First-principles data

Crystal  Space group  System  measured  Theory  Theoretical direct gap E_g,dir [eV]
β-YDS  -  -  -  PBE0@PBE  7.359
4H-germanium(0001) surface  -  20.0 Å film, hydrogen-capped  -  HSE  0.629
CsGeBr2Cl(010) surface  Cm  4.0 Å film  -  HSE06@PBE  4.335
gallium mononitride  -  slab cut parallel to the (110) plane, about 8 Å thick  -  HSE06@PBE  2.932
Cd3SeTe2  I-4m2  -  -  HSE  1.473
zincite (zinc monoxide)  -  (10-10) slab, 5.7 Å film  bulk ZnO (P63mc): band gap 3.37 eV (300 K)  PBE+D3  1.335
Sn4Se3S5  Cm  -  SnS1.25Se0.75 (alloy, P-3m1): optical gap 1.71 eV (300 K, piezoreflectance)  HSE  1.791
GaAlO3  R3c  -  GaAlO3 (alloy, R-3c): band gap 6.45 eV (film, XPS energy-loss onset)  DFT-LDA  4.270
lithium metagallate  P4/mmm  -  LiGaO2 (orthorhombic, Pna21): band gap 5.6 eV  HSE06@PBE  2.393
W2MoS6  Cm  -  -  DFT-LDA  1.259
ordered Ge0.5Si0.5O2(001) surface  P2_1  21.1 Å film  -  HSE06@PBE  4.804
silver(I) perrhenate(001) surface  I4_1/a  14.5 Å film  -  r²SCAN  2.603